Calculated properties

[DFT-HSE06] Sr2P in R-3m, (11-20)-oriented surface, 8.8 Å thick film (remark: doubtful: the gap is so narrow that the bands may be crossed or inverted): computed E_g^dir = 0.410 eV
[BEEF-vdW] MgRuO4 in P2/c (remark: doubtful: it includes the strain energy of another functional's geometry): formation energy per atom = -1.48 eV per atom
[DFT-HSE06] wurtzite-stannite Cu2CdSiS4, Au on the Si site, 1 out of 4: computed max. energy gap near E_F = 1.643 eV, computed energy gap between occupied and unoccupied states = 0.000 eV [measured: undoped Cu2CdSiS4 (orthorhombic, Pmn21): band gap 2.45 eV]
[HISS] Cd4HgSeTe4 in Cm, (010) surface, 4.5 Å film: computed E_g^dir = 2.831 eV
[DFT-HSE06] Ba2TlNbO6 in R-3, neutral Tl antisite on the Ba site, 30-atom host supercell: computed max. energy gap near E_F = 1.146 eV, computed energy gap between occupied and unoccupied states = 0.739 eV, total spin magnetic moment of the cell = 1 μ_B, largest on-site spin moment = 0.329 μ_B
[DFT-r2SCAN] Nb3Co in Pm-3n, Rh on the Co site, 1 out of 8: substitution energy = -1.22 eV
[HISS] RhAg2F8 in C2/m, (100) surface, 4.8 Å film (remark: doubtful: the cells may be in different spin or electronic states, so their differences needn't come from the stated change): magnetic moment = 0.18 μB per atom
[PET-OMat-S (machine-learned potential)] SrPdInGa3 in Cmcm (remark: doubtful: the cell and its end members may not have kept one structure): alloy formation enthalpy from the Cmcm parent compounds SrPdIn4 and SrPdGa4 = 9.399 meV/atom
[DFT-PBEsol] MgPb4S2Se3 in R3m: V/N = 25.7 A^3/atom
[DFT-PBEsol] La5GaSe4 in I4/m, (100)-oriented surface, 14.4 Å thick film: near-Fermi-level density of states (DOS, window half-width ≈ 0.2 eV) = 0.582 states/eV per atom
[DFT-PBEsol] FeNiSe4 in P2_1/c: V/N = 16.0 A^3/atom
[DFT-PBEsol] Y6Bi2Sb3Te in C2/m, neutral interstitial Sb, 36-atom host supercell: near-Fermi-level density of states (DOS, window half-width ≈ 0.4 eV) = 0.269 states/eV per atom
[DFT-PBEsol] GeTe, ultrathin sheet: computed max. energy gap near E_F = 1.083 eV, computed energy gap between occupied and unoccupied states = 1.083 eV
[DFT-PBEsol] NbCo4Al5 in P4/mmm, neutral Nb monovacancy, supercell size: 40 atoms, reference: pure elements: E_f = 1.87 eV
[HSEsol] Zn2GaPN4 in I-4, (100)-oriented surface, 6.7 Å thick film (remark: doubtful: the cell's symmetry or starting geometry may have kept it from a lower structure): IP = 6.75 eV
[PET-OMat-S (machine-learned potential)] CrIr5 in Amm2, (110) surface, 3.4 Å film: surface formation energy = 2.79 J m-2
[MACE-MPA-0 (machine-learned potential)] NiRu2Si2 in Pmma: Hill-averaged shear modulus G_H = 64.74 GPa, E_Hill = 178.0 GPa, Γ-point frequency of the computational cell's topmost phonon branch = 385.2 cm^-1, ν_H = 0.375, aggregate compressional wave velocity V_P = 6.485 km s⁻¹, shear sound speed (polycrystalline) = 2.900 km s⁻¹
[DFT-PBEsol] Rb3RhF6 in P-3m1: c44 = 5.94 GPa, Γ-point frequency of the computational cell's topmost phonon branch = 513.9 cm^-1, ν_H = 0.237, aggregate compressional wave velocity V_P = 2.594 km s⁻¹, shear sound speed (polycrystalline) = 1.523 km s⁻¹, Debye temperature derived from elastic moduli = 179.4 K
[DFT (LDA)] Cs2Rh2NiS4 in Fmmm, (110)-oriented surface, 5.1 Å thick film: near-Fermi-level density of states (DOS, window half-width ≈ 0.2 eV) = 0.830 states/eV per atom, near-E_F spin polarization = -3.81 %, largest on-site spin moment = 0.353 μ_B
[r2SCAN+D3(BJ)-ATM+SOC] Te5S in P1 (remark: doubtful: the cell and its end members may not have kept one structure): alloy formation energy referenced to the P3221 phases of sulfur and tellurium = 21.69 meV/atom
[SOGGA] FeNi5 in P4/mmm, (110)-oriented surface, 3.5 Å thick film: E_vac − E_F = 4.86 eV
[rev-vdW-DF2] Rh3GeBi2 in Cmc21, (100) surface, 5.8 Å film: near-Fermi-level density of states (DOS, window half-width ≈ 0.2 eV) = 0.738 states/eV per atom
[mTASK] K2NaFeO3 in Cmme, As substituting for O (next to 1 Fe), 1 in 12: total spin magnetic moment of the cell = 1 μ_B, largest on-site spin moment = 4.042 μ_B
[DFT-r2SCAN] ordered Mg0.5Zn0.5La in Fm-3m, neutral Mg antisite on the La site, supercell size: 32 atoms, reference: pure elements: E_f = 0.62 eV
[DFT-HSE06] LaSF in P-6m2, (11-20)-oriented surface, 4.1 Å thick film: computed E_g^dir = 2.688 eV [measured: bulk LaSF (tetragonal, PbFCl type, P4/nmm): optical gap 3.0 eV (diffuse reflectance)]
[DFT-r2SCAN] cubic perovskite SrFeO3 in Pm-3m, Zr substituting for Sr, 12.5% Zr (remark: doubtful: the result may have an error that comes from the set-up or the analysis): average bond length at the dopant site (12 nearest neighbors) = 2.560 Å
[DFT-r2SCAN] A15 Mo3Al, Li on the Mo site, 1 out of 24: substitution energy = 2.13 eV
[vdW-DF-cx] LaSO in Cmce: computed max. energy gap near E_F = 1.416 eV, computed energy gap between occupied and unoccupied states = 1.416 eV [measured: band gap 2.56 eV (powder, diffuse reflectance)]
[r2SCAN+rVV10] ZrTi2Pt2NiGe3 in Cm: CBM effective mass = 1.18 m_0
[DFT-r2SCAN] HfWTi3C5 in R3m, neutral Ti monovacancy (site 3 of 3), supercell size: 40 atoms, reference: pure elements: E_f = 9.31 eV
[rSCAN] CdHg2S3 in Cmc2_1: computed electronic band gap = 0.42 eV
[DFT-r2SCAN] β-Nb2C in P-31m, In substituting for Nb, 1 in 18: substitution energy = 3.13 eV